Relaxed structures from a DFT study of Co on Hf's site in HfO2 (P42/nmc)

They can include metastable forms and reference structures, such as a clean host or a free molecule. Learned potentials proposed many of the starting structures, and made any amorphous part.

A periodic cell (CoHf19O40, charge +3, net moment 6 μB), relaxed in DD-RSH-CAM with forces of up to 0.17 eV/Å left:
60
Lattice="3.5764 7.1528 -5.2019 3.5764 7.1528 5.2019 7.1528 -3.5764 -5.2019" pbc="T T T"
O 10.015 2.841 -8.003
O 7.963 4.369 -7.585
Hf 6.117 4.413 -6.62
Hf 9.697 4.424 -6.48
O 6.288 2.715 -5.494
O 6.253 6.177 -5.517
O 9.824 2.63 -5.411
O 9.893 6.214 -5.441
O 13.45 9.848 -5.369
O 4.449 4.377 -5.08
O 7.97 0.885 -4.991
O 8.116 4.44 -5.026
O 8.093 8.012 -4.954
O 11.62 8.097 -4.958
O 4.679 8.001 -4.683
Hf 8.064 2.687 -3.976
Hf 4.576 6.092 -3.992
Hf 8.044 6.18 -4.015
Hf 7.883 -0.898 -3.946
Hf 4.508 2.592 -3.863
Hf 11.579 6.322 -3.823
Hf 11.719 9.858 -3.848
O 6.35 2.442 -2.923
O 6.293 6.147 -2.923
O 6.876 9.155 -2.87
O 9.808 9.682 -2.903
O 6.165 -0.981 -2.835
O 9.776 2.643 -2.756
O 2.691 2.668 -2.79
O 9.691 6.578 -2.82
O 4.54 4.387 -2.473
O 7.904 11.473 -2.512
O 8.199 0.518 -2.368
O 8.086 4.47 -2.447
O 11.745 8.125 -2.36
O 4.422 0.84 -2.327
O 7.434 8.313 -2.087
O 4.594 8.409 -2.033
Hf 6.29 0.816 -1.352
Hf 6.319 4.611 -1.372
Hf 2.799 4.444 -1.344
Hf 9.742 4.428 -1.263
Hf 2.652 0.931 -1.218
Hf 9.983 8.05 -1.227
Hf 6.235 11.649 -1.181
Co 6.062 8.056 -0.684
O 6.265 2.701 -0.398
O 9.951 6.192 -0.22
O 6.322 6.318 -0.247
O 6.181 9.822 -0.184
O 2.76 2.759 -0.136
O 4.575 4.587 0.067
O 8.027 4.474 0.216
O 8.166 8.005 0.275
O 4.454 8.027 0.503
Hf 4.721 2.784 0.959
Hf 4.353 6.203 1.338
Hf 7.941 6.255 1.332
O 6.141 6.196 2.342
O 4.389 8.196 3.062

A periodic cell (CoHf19O40, charge +2, net moment 1 μB), relaxed in DD-RSH-CAM with forces of up to 0.17 eV/Å left:
60
Lattice="3.5764 7.1528 -5.2019 3.5764 7.1528 5.2019 7.1528 -3.5764 -5.2019" pbc="T T T"
O 9.792 2.672 -8.015
O 7.936 4.398 -7.547
Hf 6.195 4.486 -6.472
Hf 9.692 4.505 -6.519
O 6.052 6.267 -5.502
O 6.247 2.737 -5.406
O 9.978 2.787 -5.423
O 9.947 6.212 -5.37
O 13.409 9.915 -5.424
O 8.139 1.017 -4.955
O 8.061 4.529 -4.965
O 11.823 7.965 -4.957
O 8.017 7.993 -4.913
Hf 8.117 9.854 -4.028
Hf 7.951 -0.736 -3.946
Hf 8.085 2.778 -3.888
Hf 4.423 6.163 -3.905
Hf 11.612 9.804 -3.887
Hf 4.591 2.695 -3.761
Hf 7.979 6.273 -3.767
Hf 11.541 6.278 -3.765
O 2.694 2.571 -2.994
O 6.191 5.88 -2.968
O 6.269 9.827 -2.951
O 9.88 2.641 -2.861
O 6.244 -0.986 -2.788
O 6.353 2.753 -2.793
O 9.776 6.331 -2.756
O 9.759 9.667 -2.848
O 8.034 0.86 -2.376
O 8.096 11.66 -2.429
O 4.572 0.934 -2.286
O 4.399 4.37 -2.325
O 8.135 4.459 -2.305
O 11.603 8.006 -2.326
O 7.832 7.826 -2.208
O 4.514 7.899 -2.167
O 6.288 9.733 -1.546
Hf 6.284 11.851 -1.376
Hf 2.732 0.914 -1.343
Hf 6.265 4.464 -1.341
Hf 2.634 4.555 -1.272
Hf 9.671 8.114 -1.321
Hf 6.331 0.81 -1.23
Hf 9.823 4.576 -1.176
Co 6.334 7.933 -0.998
O 2.678 2.707 -0.264
O 6.364 6.249 -0.285
O 6.308 2.608 -0.207
O 9.852 6.376 -0.163
O 4.573 4.49 0.213
O 7.807 11.5 0.211
O 8.059 4.483 0.303
O 4.879 8.148 0.273
O 8.015 8.142 0.31
O 0.782 0.937 0.562
Hf 4.539 6.281 1.258
Hf 8.022 6.3 1.28
O 6.29 6.383 2.335
O 4.421 8.113 2.959

A periodic cell (CoHf19O40, charge +2, net moment 3 μB), relaxed in DD-RSH-CAM with forces of up to 0.12 eV/Å left:
60
Lattice="3.5764 7.1528 -5.2019 3.5764 7.1528 5.2019 7.1528 -3.5764 -5.2019" pbc="T T T"
O 9.772 2.67 -8.006
O 7.953 4.495 -7.529
Hf 6.193 4.502 -6.472
Hf 9.703 4.513 -6.493
O 6.038 6.285 -5.506
O 6.192 2.737 -5.43
O 9.996 2.775 -5.436
O 13.413 9.918 -5.414
O 9.905 6.235 -5.346
O 8.122 1.068 -5.003
O 8.071 4.514 -4.97
O 11.822 7.949 -4.974
O 7.998 8.008 -4.965
Hf 7.967 -0.682 -4.01
Hf 8.107 9.816 -3.985
Hf 8.109 2.782 -3.853
Hf 4.437 6.194 -3.888
Hf 11.64 9.783 -3.918
Hf 4.585 2.707 -3.802
Hf 8.006 6.289 -3.808
Hf 11.54 6.241 -3.731
O 2.717 2.577 -2.971
O 6.245 5.839 -3.003
O 9.919 2.656 -2.859
O 9.807 9.709 -2.869
O 6.219 9.81 -2.935
O 6.338 -1.024 -2.754
O 6.334 2.755 -2.82
O 9.758 6.312 -2.735
O 8.045 0.921 -2.418
O 8.091 11.617 -2.424
O 4.607 0.87 -2.338
O 4.407 4.389 -2.335
O 8.146 4.413 -2.284
O 7.884 7.929 -2.314
O 11.598 8.001 -2.343
O 4.605 7.659 -2.133
O 6.201 9.757 -1.524
Hf 2.753 0.92 -1.362
Hf 6.263 4.438 -1.361
Hf 9.712 8.14 -1.363
Hf 6.295 11.863 -1.371
Hf 2.65 4.547 -1.281
Hf 6.354 0.81 -1.246
Hf 9.818 4.601 -1.135
Co 6.374 7.906 -0.995
O 6.318 6.204 -0.272
O 6.315 2.601 -0.224
O 2.62 2.706 -0.244
O 9.815 6.429 -0.137
O 4.524 4.44 0.213
O 7.796 11.509 0.207
O 8.09 4.489 0.328
O 7.904 8.14 0.274
O 4.785 8.139 0.382
O 0.745 0.96 0.615
Hf 4.537 6.246 1.224
Hf 8.04 6.288 1.333
O 6.262 6.398 2.335
O 4.43 8.198 3.064

A periodic cell (CoHf19O40, charge +1, net moment 2 μB), relaxed in DD-RSH-CAM with forces of up to 0.14 eV/Å left:
60
Lattice="3.5764 7.1528 -5.2019 3.5764 7.1528 5.2019 7.1528 -3.5764 -5.2019" pbc="T T T"
O 9.88 2.83 -8.099
O 7.956 4.44 -7.609
Hf 6.228 4.433 -6.512
Hf 9.744 4.477 -6.529
O 6.247 2.678 -5.484
O 9.849 2.685 -5.483
O 6.265 6.217 -5.525
O 9.771 6.274 -5.483
O 13.434 9.804 -5.491
O 8.022 0.933 -5.034
O 4.454 4.423 -5.046
O 8.075 4.431 -5.033
O 11.612 8.05 -4.988
O 4.576 8.029 -4.72
O 7.943 8.063 -4.724
Hf 8.068 -0.805 -3.968
Hf 4.489 6.14 -3.971
Hf 8.032 6.169 -3.968
Hf 8.032 9.953 -3.973
Hf 4.478 2.695 -3.923
Hf 8.05 2.682 -3.908
Hf 11.616 6.308 -3.879
Hf 11.625 9.834 -3.94
O 6.264 6.025 -2.978
O 6.259 10.064 -2.979
O 6.319 -1.097 -2.894
O 2.696 2.569 -2.903
O 9.841 2.615 -2.895
O 6.257 2.743 -2.895
O 9.78 6.458 -2.894
O 9.793 9.679 -2.899
O 7.98 0.914 -2.402
O 4.42 4.445 -2.429
O 8.119 4.445 -2.402
O 11.72 8.071 -2.409
O 8.104 11.643 -2.429
O 4.534 0.826 -2.249
O 4.648 8.036 -1.901
O 7.874 8.052 -1.9
Hf 6.262 4.532 -1.403
Hf 6.262 11.561 -1.404
Hf 2.686 0.893 -1.314
Hf 6.301 0.922 -1.257
Hf 9.798 4.441 -1.257
Hf 2.718 4.508 -1.31
Hf 9.931 8.04 -1.329
Co 6.26 8.046 -0.808
O 2.68 2.722 -0.324
O 6.24 2.712 -0.289
O 9.903 6.241 -0.28
O 6.272 6.263 -0.265
O 6.248 9.828 -0.266
O 4.489 4.517 0.156
O 8.061 4.466 0.214
O 8.077 8.019 0.322
O 4.442 8.072 0.321
Hf 4.469 6.244 1.281
Hf 8.059 6.208 1.324
O 6.251 6.365 2.301
O 4.412 8.107 2.954

A periodic cell (CoHf19O40, charge +1, net moment 6 μB), relaxed in DD-RSH-CAM with forces of up to 0.11 eV/Å left:
60
Lattice="3.5764 7.1528 -5.2019 3.5764 7.1528 5.2019 7.1528 -3.5764 -5.2019" pbc="T T T"
O 9.883 2.835 -8.102
O 7.95 4.433 -7.609
Hf 6.216 4.429 -6.518
Hf 9.719 4.48 -6.527
O 6.275 2.679 -5.489
O 9.823 2.683 -5.488
O 6.256 6.213 -5.531
O 9.753 6.285 -5.497
O 13.445 9.797 -5.493
O 4.456 4.406 -5.052
O 8.019 0.923 -5.027
O 8.078 4.44 -5.027
O 11.614 8.054 -4.993
O 4.58 8.026 -4.704
O 7.941 8.065 -4.705
Hf 8.058 -0.814 -3.967
Hf 4.493 6.133 -3.979
Hf 8.04 6.176 -3.966
Hf 8.029 9.959 -3.98
Hf 4.472 2.679 -3.917
Hf 8.049 2.681 -3.924
Hf 11.626 6.31 -3.889
Hf 11.626 9.834 -3.928
O 6.262 6.057 -2.967
O 6.26 10.034 -2.968
O 6.307 -1.101 -2.903
O 2.693 2.577 -2.901
O 9.833 2.608 -2.893
O 6.264 2.751 -2.893
O 9.792 6.464 -2.903
O 9.791 9.677 -2.901
O 7.978 0.895 -2.404
O 4.424 4.456 -2.437
O 8.121 4.466 -2.405
O 11.725 8.081 -2.408
O 8.099 11.633 -2.438
O 4.528 0.847 -2.25
O 4.643 8.038 -1.851
O 7.878 8.051 -1.851
Hf 6.266 4.542 -1.401
Hf 6.256 11.55 -1.402
Hf 2.685 0.893 -1.307
Hf 6.296 0.936 -1.262
Hf 9.803 4.427 -1.261
Hf 2.73 4.51 -1.317
Hf 9.956 8.036 -1.326
Co 6.261 8.046 -0.882
O 2.69 2.725 -0.33
O 6.23 2.718 -0.291
O 9.923 6.23 -0.295
O 6.277 6.276 -0.257
O 6.244 9.815 -0.258
O 4.488 4.533 0.15
O 8.06 4.461 0.209
O 8.123 8.015 0.338
O 4.398 8.075 0.339
Hf 8.049 6.206 1.314
Hf 4.474 6.26 1.286
O 6.252 6.358 2.302
O 4.418 8.087 2.953

A periodic cell (CoHf19O40, net moment 5 μB), relaxed in DD-RSH-CAM:
60
Lattice="3.5764 7.1528 -5.2019 3.5764 7.1528 5.2019 7.1528 -3.5764 -5.2019" pbc="T T T"
O 9.876 2.801 -8.062
O 8.023 4.439 -7.552
Hf 6.292 4.446 -6.524
Hf 9.882 4.479 -6.455
O 9.821 2.623 -5.461
O 6.28 2.737 -5.461
O 6.274 6.212 -5.534
O 9.774 6.328 -5.463
O 13.375 9.843 -5.448
O 4.33 4.412 -4.968
O 7.959 0.898 -4.948
O 8.14 4.463 -4.948
O 11.728 8 -4.94
O 7.95 8.082 -4.863
Hf 8.077 -0.89 -3.93
Hf 4.487 2.649 -3.894
Hf 8.048 2.68 -3.895
Hf 4.467 6.18 -3.928
Hf 8.021 6.249 -3.93
Hf 11.549 6.261 -3.861
Hf 11.625 9.832 -3.902
Hf 8.053 9.91 -3.929
O 2.661 2.568 -2.953
O 6.246 5.952 -2.995
O 6.276 10.141 -2.995
O 9.84 2.587 -2.852
O 6.257 2.776 -2.852
O 9.797 9.716 -2.859
O 6.326 -1.06 -2.845
O 9.772 6.424 -2.844
O 11.651 8.078 -2.35
O 4.526 0.882 -2.28
O 7.985 0.924 -2.334
O 4.397 4.426 -2.349
O 8.112 4.44 -2.336
O 8.124 11.666 -2.349
O 7.821 8.03 -2.219
O 4.701 8.062 -2.22
Hf 6.253 4.519 -1.359
Hf 6.268 11.571 -1.359
Hf 2.684 0.892 -1.311
Hf 6.279 0.934 -1.263
Hf 9.817 4.427 -1.263
Hf 2.653 4.49 -1.323
Co 6.261 8.045 -1.302
Hf 9.793 8.035 -1.253
O 6.234 6.476 -0.395
O 6.291 9.613 -0.394
O 2.675 2.724 -0.332
O 9.903 6.185 -0.261
O 6.303 2.67 -0.246
O 4.617 4.526 0.234
O 0.997 0.855 0.338
O 7.947 4.514 0.262
O 8.347 8.019 0.38
O 4.176 8.072 0.379
Hf 4.456 6.289 1.307
Hf 8.123 6.253 1.341
O 6.283 6.373 2.248
O 4.419 8.057 2.922

A periodic cell (CoHf19O40, charge -1, net moment 4 μB), relaxed in DD-RSH-CAM with forces of up to 0.13 eV/Å left:
60
Lattice="3.5764 7.1528 -5.2019 3.5764 7.1528 5.2019 7.1528 -3.5764 -5.2019" pbc="T T T"
O 9.841 2.745 -8.069
O 8.038 4.45 -7.534
Hf 6.296 4.467 -6.51
Hf 9.912 4.48 -6.489
O 9.845 2.641 -5.482
O 6.314 2.722 -5.492
O 6.305 6.244 -5.518
O 9.836 6.32 -5.492
O 13.415 9.844 -5.461
O 8.025 0.89 -4.922
O 4.403 4.456 -4.926
O 8.132 4.477 -4.921
O 11.73 8.026 -4.917
O 8.017 8.075 -4.907
Hf 8.057 -0.895 -3.909
Hf 4.441 2.676 -3.909
Hf 8.031 2.685 -3.888
Hf 4.463 6.241 -3.884
Hf 8.014 6.271 -3.921
Hf 11.569 6.256 -3.899
Hf 11.613 9.838 -3.906
Hf 8.026 9.861 -3.887
O 6.252 5.981 -2.974
O 6.252 10.096 -2.961
O 6.284 -0.997 -2.881
O 2.648 2.602 -2.916
O 9.84 2.605 -2.876
O 6.228 2.731 -2.884
O 9.786 6.348 -2.879
O 9.812 9.758 -2.879
O 4.484 0.883 -2.309
O 7.991 0.93 -2.308
O 4.394 4.431 -2.308
O 8.085 4.401 -2.311
O 4.614 8.024 -2.269
O 7.89 8.054 -2.276
O 11.615 8.052 -2.331
O 8.11 11.649 -2.31
Hf 2.666 0.897 -1.318
Hf 6.244 0.939 -1.298
Hf 9.814 4.432 -1.284
Hf 2.621 4.477 -1.302
Hf 6.237 4.53 -1.328
Co 6.255 8.048 -1.256
Hf 9.745 8.042 -1.299
Hf 6.263 11.565 -1.323
O 6.283 6.386 -0.355
O 2.699 2.7 -0.308
O 6.319 2.676 -0.27
O 9.887 6.21 -0.295
O 6.304 9.706 -0.347
O 0.982 0.874 0.306
O 4.591 4.488 0.279
O 8.01 4.492 0.276
O 8.29 8.043 0.344
O 4.268 8.055 0.34
Hf 4.456 6.266 1.299
Hf 8.066 6.268 1.298
O 6.267 6.329 2.278
O 4.429 8.042 2.902

A periodic cell (CoHf19O40, charge -2, net moment 3 μB), relaxed in DD-RSH-CAM:
60
Lattice="3.5764 7.1528 -5.2019 3.5764 7.1528 5.2019 7.1528 -3.5764 -5.2019" pbc="T T T"
O 9.826 2.671 -8.092
O 8.059 4.466 -7.514
Hf 6.304 4.472 -6.475
Hf 9.915 4.489 -6.52
O 6.34 2.686 -5.52
O 9.812 2.674 -5.514
O 6.3 6.274 -5.485
O 9.827 6.302 -5.531
O 13.439 9.805 -5.484
O 8.093 0.878 -4.888
O 4.507 4.459 -4.897
O 8.055 4.488 -4.891
O 11.629 8.049 -4.907
O 8.053 8.078 -4.947
Hf 8.048 -0.93 -3.908
Hf 4.424 2.669 -3.908
Hf 8.038 2.682 -3.894
Hf 11.614 6.248 -3.929
Hf 4.467 6.262 -3.877
Hf 8.022 6.297 -3.906
Hf 8.022 9.835 -3.872
Hf 11.613 9.836 -3.9
O 6.264 -0.901 -2.913
O 2.65 2.643 -2.864
O 6.23 2.678 -2.908
O 9.853 2.68 -2.905
O 6.252 6.044 -2.929
O 9.814 6.266 -2.913
O 9.828 9.825 -2.894
O 6.246 10.04 -2.923
O 4.494 8.033 -2.388
O 8.002 8.047 -2.383
O 4.459 0.901 -2.33
O 8.026 0.955 -2.282
O 4.414 4.432 -2.28
O 8.058 4.405 -2.282
O 11.599 8.042 -2.313
O 8.092 11.639 -2.278
Hf 2.671 0.895 -1.315
Hf 6.245 0.951 -1.314
Hf 9.833 4.415 -1.308
Hf 2.618 4.467 -1.275
Hf 6.23 4.548 -1.303
Co 6.247 8.045 -1.292
Hf 9.74 8.032 -1.327
Hf 6.269 11.542 -1.299
O 2.686 2.666 -0.278
O 6.292 2.712 -0.286
O 9.899 6.223 -0.333
O 6.28 6.274 -0.227
O 6.274 9.816 -0.223
O 0.933 0.866 0.254
O 4.483 4.475 0.303
O 8.101 4.471 0.297
O 4.29 8.049 0.307
O 8.26 8.045 0.315
Hf 4.49 6.272 1.288
Hf 8.032 6.271 1.277
O 6.271 6.291 2.334
O 4.467 8.035 2.871

A periodic cell (CoHf19O40, charge -4, net moment 1 μB), relaxed in DD-RSH-CAM with forces of up to 0.11 eV/Å left:
60
Lattice="3.5764 7.1528 -5.2019 3.5764 7.1528 5.2019 7.1528 -3.5764 -5.2019" pbc="T T T"
O 9.833 2.352 -8.161
O 8.181 4.514 -7.496
Hf 6.342 4.478 -6.471
Hf 9.874 4.52 -6.365
O 6.512 2.668 -5.6
O 9.565 2.689 -5.592
O 9.806 6.32 -5.479
O 13.442 9.746 -5.482
O 6.271 6.305 -5.4
O 8.141 8.095 -5.079
O 11.421 8.074 -4.856
O 8.076 0.796 -4.835
O 4.66 4.412 -4.843
O 7.999 4.558 -4.834
Hf 8.096 -1.055 -3.914
Hf 8.04 2.678 -3.883
Hf 11.571 6.234 -3.908
Hf 4.51 6.281 -3.909
Hf 7.993 6.41 -3.918
Hf 8.01 9.803 -3.926
Hf 11.622 9.834 -3.876
Hf 4.318 2.667 -3.81
O 6.199 2.519 -2.99
O 9.881 2.833 -2.981
O 9.828 10.184 -2.973
O 6.325 -0.675 -2.879
O 9.758 6.036 -2.873
O 6.263 5.976 -2.819
O 6.256 10.119 -2.828
O 2.566 2.694 -2.737
O 4.222 7.962 -2.495
Co 6.261 8.048 -2.467
O 8.301 8.137 -2.508
O 4.389 0.944 -2.349
O 11.484 8.005 -2.291
O 8.113 1.148 -2.186
O 7.968 4.208 -2.19
O 4.44 4.29 -2.191
O 8.072 11.819 -2.184
Hf 6.26 0.991 -1.372
Hf 9.818 4.363 -1.369
Hf 2.677 0.888 -1.258
Hf 2.595 4.459 -1.265
Hf 6.225 4.567 -1.221
Hf 9.79 7.984 -1.163
Hf 6.287 11.53 -1.233
O 6.181 2.765 -0.293
O 9.842 6.185 -0.274
O 2.657 2.629 -0.203
O 6.296 6.143 -0.006
O 6.199 9.962 -0.009
O 0.779 0.831 0.132
O 8.201 4.443 0.335
O 4.249 8.008 0.345
O 8.25 8.083 0.336
O 4.264 4.53 0.359
Hf 8.085 6.285 1.294
Hf 4.612 6.271 1.397
O 6.365 6.247 2.469
O 4.538 7.993 2.86

A periodic cell (CoHf19O40, charge +1, net moment 4 μB), relaxed in DD-RSH-CAM with forces of up to 0.21 eV/Å left:
60
Lattice="3.5764 7.1528 -5.2019 3.5764 7.1528 5.2019 7.1528 -3.5764 -5.2019" pbc="T T T"
O 9.845 2.703 -8.046
O 8.053 4.43 -7.532
Hf 6.309 4.468 -6.531
Hf 9.877 4.498 -6.415
O 6.223 6.204 -5.476
O 9.819 2.638 -5.439
O 6.267 2.777 -5.414
O 9.775 6.347 -5.395
O 13.369 9.901 -5.436
O 11.777 7.981 -4.955
O 7.949 0.926 -4.947
O 4.243 4.401 -4.949
O 8.136 4.493 -4.926
O 7.91 8.088 -4.871
Hf 8.062 -0.86 -3.94
Hf 4.582 2.677 -3.852
Hf 8.079 2.703 -3.89
Hf 4.415 6.224 -3.946
Hf 8.047 6.285 -3.899
Hf 11.629 9.824 -3.898
Hf 8.078 9.897 -3.914
Hf 11.504 6.269 -3.828
O 6.281 10.079 -2.986
O 6.226 6.163 -2.878
O 6.332 -0.998 -2.79
O 9.853 2.617 -2.83
O 6.309 2.762 -2.789
O 9.775 6.348 -2.769
O 9.807 9.725 -2.819
O 8.016 0.931 -2.358
O 4.543 0.896 -2.269
O 4.446 4.399 -2.339
O 8.081 4.475 -2.322
O 4.59 7.972 -2.289
O 7.901 7.967 -2.28
O 11.636 8.027 -2.344
O 8.131 11.683 -2.348
Co 6.241 7.731 -1.563
Hf 6.281 11.669 -1.368
Hf 2.695 0.881 -1.303
Hf 6.318 0.904 -1.279
Hf 6.271 4.444 -1.288
Hf 2.668 4.533 -1.338
Hf 9.823 4.497 -1.272
Hf 9.789 8.068 -1.212
O 6.252 9.533 -0.827
O 2.644 2.738 -0.396
O 6.218 6.423 -0.366
O 6.306 2.633 -0.206
O 9.868 6.214 -0.198
O 0.967 0.886 0.319
O 4.613 4.513 0.257
O 7.919 4.522 0.296
O 4.205 8.083 0.374
O 8.3 8.054 0.369
Hf 4.48 6.301 1.325
Hf 8.147 6.291 1.358
O 6.257 9.679 2.043
O 6.305 6.355 2.283
O 4.437 8.063 2.923

A periodic cell (CoHf19O40, charge +3, net moment 4 μB), relaxed in DD-RSH-CAM with forces of up to 0.14 eV/Å left:
60
Lattice="3.5764 7.1528 -5.2019 3.5764 7.1528 5.2019 7.1528 -3.5764 -5.2019" pbc="T T T"
O 9.896 2.72 -8.003
O 7.953 4.365 -7.61
Hf 6.181 4.446 -6.554
Hf 9.743 4.452 -6.596
O 6.353 2.754 -5.451
O 6.26 6.199 -5.519
O 9.917 2.701 -5.36
O 9.94 6.193 -5.401
O 13.426 9.88 -5.348
O 8.131 4.456 -5.056
O 4.392 4.398 -4.988
O 8.124 8 -4.963
O 8.023 0.882 -4.908
O 11.665 8.106 -4.91
Hf 8.065 2.73 -3.965
Hf 8.077 6.167 -4.018
Hf 4.552 6.204 -3.904
Hf 11.66 9.891 -3.858
Hf 7.915 -0.971 -3.844
Hf 4.522 2.606 -3.847
Hf 11.587 6.41 -3.775
O 6.672 9.316 -2.964
O 6.364 2.517 -2.868
O 6.335 6.081 -2.95
O 9.796 9.633 -2.859
O 6.145 -0.981 -2.822
O 2.697 2.64 -2.807
O 9.681 6.597 -2.769
O 9.755 2.537 -2.709
O 4.456 0.864 -2.354
O 4.539 4.401 -2.397
O 8.152 4.455 -2.443
O 7.96 11.506 -2.437
O 8.169 0.469 -2.277
O 11.745 8.042 -2.308
O 4.487 8.132 -2.256
O 7.226 8.395 -2.263
Hf 6.357 4.595 -1.373
Hf 6.289 0.811 -1.335
Hf 2.645 0.936 -1.268
Hf 2.807 4.482 -1.314
Hf 9.797 4.444 -1.236
Hf 10.018 8.045 -1.141
Hf 6.226 11.65 -1.122
Co 5.851 8.02 -0.939
O 6.305 2.68 -0.347
O 6.358 6.409 -0.319
O 2.825 2.749 -0.202
O 9.976 6.179 -0.169
O 6.085 9.714 -0.181
O 4.648 4.585 0.145
O 7.995 4.514 0.206
O 8.3 8.057 0.234
O 1.068 0.86 0.329
O 4.415 8.014 0.416
Hf 4.728 2.759 0.983
Hf 7.961 6.331 1.262
Hf 4.347 6.12 1.459
O 6.185 6.248 2.315
O 4.374 8.102 2.925

A periodic cell (CoHf19O40, charge -3), relaxed in DD-RSH-CAM with forces of up to 0.11 eV/Å left:
60
Lattice="3.5764 7.1528 -5.2019 3.5764 7.1528 5.2019 7.1528 -3.5764 -5.2019" pbc="T T T"
O 9.832 2.477 -8.119
O 8.146 4.511 -7.486
Hf 6.334 4.463 -6.447
Hf 9.922 4.514 -6.449
O 6.474 2.635 -5.588
O 9.601 2.722 -5.572
O 9.745 6.295 -5.509
O 13.458 9.715 -5.471
O 6.274 6.312 -5.392
O 8.108 8.11 -5.036
O 4.699 4.407 -4.854
O 8.118 0.823 -4.835
O 7.945 4.529 -4.829
O 11.361 8.082 -4.85
Hf 8.043 6.371 -3.956
Hf 8.052 -1.014 -3.945
Hf 8.039 2.678 -3.889
Hf 4.499 6.228 -3.895
Hf 11.612 6.25 -3.891
Hf 11.629 9.834 -3.862
Hf 8.032 9.854 -3.919
Hf 4.353 2.641 -3.843
O 6.205 2.548 -2.955
O 6.313 -0.758 -2.883
O 9.873 2.791 -2.936
O 9.771 6.113 -2.875
O 9.837 10.072 -2.942
O 6.294 6.13 -2.793
O 6.234 9.967 -2.805
O 2.62 2.684 -2.729
O 4.369 7.983 -2.482
Co 6.266 8.05 -2.476
O 8.165 8.118 -2.502
O 4.409 0.906 -2.349
O 11.525 8.008 -2.284
O 8.093 1.07 -2.21
O 7.985 4.273 -2.213
O 4.452 4.415 -2.243
O 8.065 11.701 -2.239
Hf 2.679 0.888 -1.273
Hf 6.253 0.989 -1.339
Hf 9.822 4.363 -1.334
Hf 6.235 4.583 -1.255
Hf 6.283 11.522 -1.279
Hf 2.608 4.475 -1.237
Hf 9.748 7.985 -1.243
O 6.147 2.795 -0.296
O 9.89 6.205 -0.299
O 2.65 2.623 -0.198
O 6.288 6.097 0.018
O 6.201 10.022 0.014
O 0.806 0.817 0.181
O 8.236 4.436 0.334
O 4.226 4.536 0.35
O 4.246 8.039 0.343
O 8.25 8.056 0.328
Hf 8.046 6.273 1.312
Hf 4.578 6.297 1.37
O 6.314 6.253 2.479
O 4.516 8.022 2.867

A periodic cell (CoHf19O40, charge -3, net moment 2 μB), relaxed in DD-RSH-CAM:
60
Lattice="3.5764 7.1528 -5.2019 3.5764 7.1528 5.2019 7.1528 -3.5764 -5.2019" pbc="T T T"
O 9.895 2.552 -8.054
O 8.199 4.385 -7.546
Hf 6.435 4.526 -6.549
Hf 9.947 4.353 -6.441
O 10.197 6.253 -5.777
O 9.683 2.556 -5.501
O 6.412 2.788 -5.51
O 13.373 9.928 -5.467
O 6.158 6.246 -5.382
O 8.219 7.844 -5.061
O 7.974 0.776 -4.971
O 8.116 4.574 -4.957
O 11.738 8.073 -4.902
O 4.272 4.502 -4.683
Hf 11.556 6.196 -4.073
Hf 4.447 6.476 -3.987
Hf 8.058 9.614 -3.996
Hf 8.041 2.662 -3.94
Hf 11.615 9.839 -3.89
Hf 8.269 -0.892 -3.753
Hf 4.333 2.732 -3.737
Hf 7.81 6.239 -3.746
O 6.295 -0.678 -3.111
O 9.786 6.054 -3.103
O 6.255 2.544 -2.959
O 9.825 2.829 -2.958
O 9.759 9.944 -2.853
O 2.492 2.697 -2.795
O 6.037 5.95 -2.793
O 6.462 10.13 -2.791
O 8.022 7.989 -2.442
O 4.471 8.097 -2.437
O 11.459 8.099 -2.364
O 4.387 0.996 -2.332
O 8.15 0.956 -2.335
O 7.934 4.428 -2.313
O 4.395 4.096 -2.018
O 8.113 11.997 -2.016
Hf 6.261 0.902 -1.459
Hf 9.828 4.463 -1.46
Hf 2.498 4.407 -1.357
Co 6.255 8.056 -1.262
Hf 9.709 8.152 -1.26
Hf 2.682 0.888 -1.214
Hf 6.191 4.532 -1.137
Hf 6.314 11.57 -1.143
O 9.463 6.264 -0.566
O 6.277 2.594 -0.272
O 2.778 2.682 -0.187
O 6.273 6.349 -0.173
O 6.217 9.764 -0.174
O 0.708 1.089 0.143
O 7.894 4.456 0.324
O 4.281 7.906 0.316
O 8.212 8.203 0.295
O 4.656 4.436 0.526
Hf 8.098 6.349 1.125
Hf 4.599 6.214 1.467
O 6.443 6.228 2.412
O 4.55 7.926 2.883

A periodic cell (CoHf19O40, net moment 1 μB), relaxed in DD-RSH-CAM:
60
Lattice="3.5764 7.1528 -5.2019 3.5764 7.1528 5.2019 7.1528 -3.5764 -5.2019" pbc="T T T"
O 9.875 2.834 -8.108
O 8.043 4.519 -7.58
Hf 9.985 4.454 -6.565
Hf 6.327 4.391 -6.489
O 6.363 6.237 -5.572
O 6.183 2.623 -5.451
O 9.881 2.648 -5.508
O 9.778 6.229 -5.472
O 13.326 9.845 -5.487
O 8.032 4.342 -4.992
O 4.427 4.488 -4.985
O 8.022 0.853 -4.936
O 11.549 8.064 -4.886
O 8.098 8.042 -4.645
Hf 8.054 6.105 -4.001
Hf 8.133 -0.962 -3.878
Hf 8.045 2.614 -3.853
Hf 4.46 2.716 -3.943
Hf 4.515 6.239 -3.887
Hf 11.592 6.29 -3.886
Hf 8.098 9.917 -3.888
Hf 11.646 9.888 -3.94
O 6.296 5.959 -3.025
O 6.298 10.184 -3.001
O 6.347 -1.01 -2.865
O 2.683 2.565 -2.928
O 9.864 2.587 -2.901
O 6.226 2.753 -2.887
O 9.77 6.417 -2.848
O 9.881 9.767 -2.836
O 4.392 4.448 -2.389
O 8.126 4.413 -2.377
O 8.173 11.666 -2.367
O 4.544 0.833 -2.251
O 7.991 0.971 -2.289
O 11.709 8.023 -2.323
O 4.698 8.078 -2.262
O 7.912 8.159 -2.022
Hf 2.644 0.862 -1.402
Hf 6.253 4.513 -1.398
Hf 6.312 11.618 -1.399
Hf 2.715 4.427 -1.251
Hf 9.811 4.466 -1.256
Hf 9.934 8.006 -1.303
Hf 6.291 0.916 -1.193
Co 6.164 8.071 -0.88
O 6.061 6.301 -0.425
O 2.706 2.622 -0.315
O 6.25 2.718 -0.261
O 6.174 9.851 -0.334
O 9.804 6.254 -0.233
O 4.484 4.458 0.207
O 7.967 4.532 0.235
O 0.926 0.85 0.27
O 7.869 8.03 0.289
O 4.361 8.081 0.308
Hf 4.472 6.245 1.226
Hf 8.12 6.254 1.366
O 6.257 6.417 2.209
O 4.386 8.101 2.883
